First-principles data

1. Nb2MoAlC2 [P63mc]: PBEsol elastic constant C33 367.9 GPa, elastic constant C44 160.8 GPa, Poisson's ratio (Hill average) 0.237, longitudinal speed of sound in a polycrystal 7.610 km/s, transverse speed of sound in a polycrystal 4.465 km/s, elastic Debye temperature 629.8 K
2. Zn2LaSi2 [P4/mmm], fixed Mg2LaSi2 cell: PBEsol (remark: doubtful) resistivity times mean free path, ρλ (along c) 18.43 10⁻¹⁶ Ω m²
3. ScAlN2 [Pmn21]: r²SCAN density 3.376 g/cm³, mean distance to the nearest neighbour 1.944 Å, lattice constant a 3.253 Å, lattice constant b 6.716 Å, lattice constant c 4.501 Å, mean distance from the Al site to its 4 nearest neighbours 1.918 Å
4. MoPt2-type WPt2, under an applied pressure of 12 GPa: r²SCAN lowest optical phonon at the zone centre (negative if imaginary) 118.7 cm⁻¹
5. ZnCoB [P4/nmm]: MS-PBEl (remark: doubtful: it includes the strain energy of another functional's geometry) formation energy -0.02 eV per atom
6. Sr4GeS5 [I4], at 2 GPa: HSE12s calculated band gap 2.94 eV
7. Mo2RhCu [Pmmm]: PBEsol bulk modulus 260 GPa
8. Ti3Zn2Si [P4/mmm]: HSE06 density of states within about 0.2 eV of the Fermi level 0.562 states/eV per atom, shear modulus (Hill average) 54.36 GPa, Young's modulus (Hill average) 142.1 GPa, elastic constant C11 175.1 GPa, elastic constant C12 107.6 GPa, elastic constant C13 88.14 GPa
9. BaLi2SiTe3Se [Cm]: HSE06 calculated smallest direct gap 1.659 eV, hole mass (harmonic mean over directions) 0.558 m_e
10. Hf2PdTe6 [R-3]: PET-OMAD-S (machine-learned potential) elastic Debye temperature 131.5 K
11. Y2LuAlO [P4/mmm]: r²SCAN volume 20.5 Å³ per atom
12. NaIn2Br3 [Immm]: BLYP transverse speed of sound in a polycrystal 1.176 km/s, elastic Debye temperature 117.7 K
13. AgCd2InO4 [I-42m]: LDA bulk modulus 122 GPa
14. RbKO [R-3m]: AM05 (remark: doubtful) hole mass (harmonic mean over directions) 3.123 m_e
15. Pb3HgS2Se2 [R3m]: r2SCAN+SOC volume 26.9 Å³ per atom
16. 1T-HfSe2 [P-3m1]: HSE06+D3(BJ) calculated band gap 1.16 eV; vs measured: band gap 1.13 eV
17. AgAlO2 [P63/mmc]: B3PW91 calculated band gap 3.23 eV; vs measured: AgAlO2 (orthorhombic β, Pna21): band gap 2.95 eV
18. NbW3S2Se6 [P3m1]: GFN1-xTB (tight binding) volume 18.1 Å³ per atom
19. Hf3S4Se2 [Cm]: r2SCAN+rVV10 volume 23.4 Å³ per atom
20. Li2CaI4 [C2/m]: r²SCAN formation energy -1.71 eV per atom
21. SrCaNBr [P-3m1], fixed SrCaNI cell: HSE06 calculated band gap 2.67 eV
22. BeZnTe2 [Pmn21], -1.2% uniaxial strain along [001]: PBEsol lowest optical phonon at the zone centre (negative if imaginary) 52.12 cm⁻¹, mean electronic relative permittivity 8.264, long-wavelength refractive index (mean over directions) 2.875
23. HgNi [Pm-3m], -1.5% biaxial strain in the (001) plane: PET-MAD-S 1.6 (machine-learned potential) volume 15.1 Å³ per atom; vs measured: unstrained HgNi (P4/mmm): volume 13.99 Å³/atom (diffraction)
24. Sr2NH [P-3m1]: DD-r2SCANH calculated band gap 2.95 eV